Calculated properties

| crystal | symmetry | case | observed | functional | remark | theoretical band gap [eV] |
|---|---|---|---|---|---|---|
| NaCl | - | (001) face, 5.6 Å film | bulk NaCl (Fm-3m): band gap = 8.97 eV | MS2 | - | 5.8 |
| Cu3Al | P3m1, No. 156 | (11-20) face, 6.6 Å film | - | r2SCAN+D4 | - | 0.0 |
| Mg2CdHg5S8 | I-42m | - | - | HSE06 | - | 1.4 |
| CdHg2STe2 | Imm2, No. 44 | (100) face, 8.9 Å film | - | SCAN+rVV10 | - | 0.6 |
| NaOsO3 | Pnma | - | band gap = 0.1 eV (extrapolated to 0 K, by optical conductivity) | HSEsol+SOC | - | 0.0 |
| LaGaSe2 | Pmc21, No. 26 | (010) face, 11.6 Å film | - | HSE06 | - | 0.9 |
| Fr5HF4 | I4/m | - | - | TASK | - | 5.4 |
| WMoSe2Te2 | Cm | sheet, 2 layers | - | HSE06+D3 | - | 1.5 |
| SnBiSe3 | P21/m | (010) surface, 4.0 Å film | - | PBEsol | doubtful: the gap is so narrow that the bands may be crossed or inverted | 0.1 |
| CaZnAsH | R-3m, No. 166 | (11-20) face, 8.2 Å film | - | HISS | - | 2.4 |
| Zr3MoAl2N2 | P3m1, No. 156 | - | - | r2SCAN+D3(BJ)-ATM | - | 0.0 |
| LiRuO3 | C2/m, No. 12 | - | - | N12 | - | 0.0 |
| Rb2CuTaS4 | Fddd, No. 70 | - | - | HSE06 | - | 3.4 |
| Cu3Ge | I4/mmm | (100) surface, 3.7 Å film | - | HSE06 | - | 0.0 |
| K2Pd2CoS4 | Fmmm, No. 69 | - | - | LDA | - | 0.0 |
| MnFeAl2 | - | film, in (110) orientation,, about 8 Å thick, with Ru for the outermost Fe | - | HSE06 | - | 0.0 |
| Fe3Co4 | - | film, in (001) orientation,, about 10 Å thick ({100} on the underlying cubic axes), with Mn for the outermost Co | - | PBEsol | - | 0.0 |
| VHf3NbC5 | - | film, in (010) orientation,, about 9 Å thick (on the ordered crystal's own axes), with W for the outermost Nb | - | HISS | - | 0.0 |
| CeHg3 | P63/mmc, No. 194 | - | - | HSE06 | - | 0.0 |
| YAsTe | Pnma, No. 62 | - | - | PBEsol | - | 0.0 |
| Pt2SSe3 | Pm, No. 6 | two-dimensional (2D) nanosheet, 2 layers | - | HSE06+D3 | - | 1.1 |
| CoPdSb2 | P-3m1, No. 164 | - | - | PBEsol | - | 0.0 |
| NbSe2 | Cm, No. 8 | - | NbSe2 (P63/mmc): band gap = 0 eV (a metal, no gap) | rVV10 | - | 0.0 |
| ZnSe2 | Fm-3m, No. 225 | - | - | HSE06 | - | 0.0 |